Simulation summary

We ran HSE06@PBE on Al3 As2 Ga1 Sb2 (No. 42) (+1.6% biaxial strain in the (001) plane) and found that its calculated minimum vertical band gap is 1.024 eV.

When Hf1 O6 Sn2 (No. 139) is calculated with DFT-PBEsol, the calculated minimum vertical band gap is 0.998 eV.

When Mo1 S2 Se6 W3 (No. 156) (-2% uniaxial strain along [1-100]) is calculated with PBE+D3(BJ), the calculated minimum vertical band gap is 1.128 eV.

When a sheet of SnGeSSe3 is calculated with DFT-HSE06, the calculated minimum vertical band gap is 1.107 eV.

Experiment gives In0.8Al0.2P (P63mc) a band gap of 1.8 eV (nanostructure, 300 K, broad cathodoluminescence peak assigned to the shell). When ordered In0.8Al0.2P (No. 44) (-2.4% biaxial strain in the (100) plane) is calculated with HSE06@PBE, the calculated minimum vertical band gap is 1.638 eV.

Experimentally, unstrained GaLaO3 (Pnma) has a band gap of 4.4 eV. When rhombohedral GaLaO3 (R-3c) (+2.4% biaxial strain in the (0001) plane) is calculated with HSE06@PBE, the calculated minimum vertical band gap is 4.399 eV.

We ran DFT-HSE06 on Cd2 S1 Te6 Zn5 (No. 160) and found that its calculated minimum vertical band gap is 1.092 eV.

When Al1 N4 Sc2 Y1 (No. 5) (+1.5% biaxial strain in the (100) plane) is calculated with GLLB-SC, the calculated minimum vertical band gap is 1.749 eV.

We ran rev-vdW-DF2 on ordered W0.25Mo0.75S2 (No. 25) (+2% biaxial strain in the (010) plane, other dimensions held) and found that its calculated minimum vertical band gap is 1.263 eV.

We ran HSE06@PBE on Al2 Mg1 O6 Zr1 (No. 123) and found that its calculated minimum vertical band gap is 4.685 eV.

When PbCaTi2O6 (P4/mmm) (at 8 GPa) is calculated with DFT-HSE06, the calculated minimum vertical band gap is 3.449 eV.

As measured, Mg0.5Zn0.5O (alloy, P63mc) has a band gap of 4.5 eV (film). When ordered Mg0.5Zn0.5O (No. 156) (+2% biaxial strain in the (10-10) plane) is calculated with DFT-PBEsol, the calculated minimum vertical band gap is 1.517 eV.